Computed values

Task: estimate the rev-vdW-DF2 result for NH4In2I3 (P3m1, no. 156).
Answer: volume 22.6 Å³ per atom

Q: What does r2SCAN meta-GGA give for the rubidium zirconium fluoride RbZr2F9 (Pnma, no. 62)?
A: The volume is 12.4 Å³ per atom.

Q: What does r2SCAN meta-GGA give for the yttrium indium germanide Y5InGe2 (Cmcm, no. 63)?
A: The volume is 26.6 Å³ per atom.

Q: What does r2SCAN meta-GGA give for ScRu2 intermetallic (Fd-3m, no. 227)?
A: The volume is 16.2 Å³ per atom.

Task: estimate the r2SCAN meta-GGA result for Rb2HgO2 (I4/mmm).
Answer: volume 24.4 Å³ per atom
Measurements on it find a volume of 24.39 Å³/atom (diffraction).

Task: estimate the r2SCAN meta-GGA result for LiSrN (P42/mmc).
Answer: volume 18.0 Å³ per atom

Q: What does r2SCAN meta-GGA give for Ta2W intermetallic (I4/mmm, no. 139)?
A: The volume is 17.2 Å³ per atom.

Q: What does r2SCAN+rVV10 give for KF3 (R-3m)?
A: The volume is 14.1 Å³ per atom.

Q: What does rev-vdW-DF2 give for the sodium tin nitride NaSnN (P63mc, no. 186)?
A: The volume is 17.6 Å³ per atom.
In the lab, it shows a volume of 17.44 Å³/atom (220 K, diffraction).

Q: What does r2SCAN+rVV10 give for Na2BrCl5 (C2/m)?
A: The volume is 26.8 Å³ per atom.

Task: estimate the r2SCAN meta-GGA result for LiSn intermetallic (Imma, no. 74).
Answer: volume 20.7 Å³ per atom
Experimentally, LiSn (P2/m) has a volume of 20.53 Å³/atom (diffraction).

Q: What does DFT (PBE) give for YIrAl intermetallic (Pnma, no. 62)?
A: The volume is 19.3 Å³ per atom.

Task: estimate the r2SCAN+rVV10 result for HfS2 (Pnma).
Answer: volume 22.3 Å³ per atom

Task: estimate the r2SCAN meta-GGA result for the ytterbium rhodium hydride Yb2RhH6 (Fm-3m, no. 225).
Answer: volume 10.0 Å³ per atom

Q: What does r2SCAN meta-GGA give for α-MgPd3 (I4/mmm)?
A: The volume is 15.2 Å³ per atom.

Task: estimate the r2SCAN meta-GGA result for CdReCO6 (P-1).
Answer: volume 16.1 Å³ per atom

Task: estimate the HSE06 hybrid DFT result for the lithium zinc nitride LiZnN (F-43m, no. 216).
Answer: volume 9.6 Å³ per atom
Measurements on LiZnN (F-43m) find a volume of 9.67 Å³/atom (diffraction).

Q: What does r2SCAN meta-GGA give for Zr2CP (P63/mmc)?
A: The volume is 15.8 Å³ per atom.

Q: What does r2SCAN+rVV10 give for the sodium lithium iodide NaLi4I5 (Cmc21, no. 36)?
A: The volume is 34.0 Å³ per atom.

Q: What does HSE06 hybrid DFT give for CsAl(CO3)2 (R-3m, no. 166)?
A: The volume is 13.2 Å³ per atom.

Task: estimate the vdW-DF3-opt2 result for Sn2SeS (Pmn21, no. 31).
Answer: volume 25.8 Å³ per atom

Task: estimate the r2SCAN meta-GGA result for MgZn3S4 (P-43m).
Answer: volume 20.3 Å³ per atom

Q: What does r2SCAN meta-GGA give for Ga3BO6 (Pnma, no. 62)?
A: The volume is 9.2 Å³ per atom.

Task: estimate the r2SCAN meta-GGA result for VGeSb (P4/nmm).
Answer: volume 17.3 Å³ per atom

Q: What does r2SCAN+rVV10 give for the uranium tin telluride USnTe (P4/nmm, no. 129)?
A: The volume is 28.3 Å³ per atom.
Measurements on it find a volume of 27.61 Å³/atom (diffraction).

Q: What does DFT (PBEsol) give for Pd2CdZn intermetallic (P4/mmm, no. 123)?
A: The volume is 15.1 Å³ per atom.

Q: What does r2SCAN+rVV10 give for the holmium tin sulfide Ho4Sn3S12 (R3c, no. 161)?
A: The volume is 22.4 Å³ per atom.

Q: What does r2SCAN+rVV10 give for the barium gallium selenide Ba5Ga2Se8 (Cmce, no. 64)?
A: The volume is 29.9 Å³ per atom.

Q: What does r2SCAN+rVV10 give for Ba2NI (P63/mmc)?
A: The volume is 30.6 Å³ per atom.

Task: estimate the r2SCAN meta-GGA result for NaPd3H2 (P4/mmm).
Answer: volume 11.6 Å³ per atom

Task: estimate the r2SCAN+D4 result for SbOF3 (P42/mnm, no. 136).
Answer: volume 13.3 Å³ per atom

Task: estimate the r2SCAN+rVV10 result for ThBi2 (P4/nmm).
Answer: volume 31.7 Å³ per atom
In experiments on it, the volume is 31.27 Å³/atom (diffraction).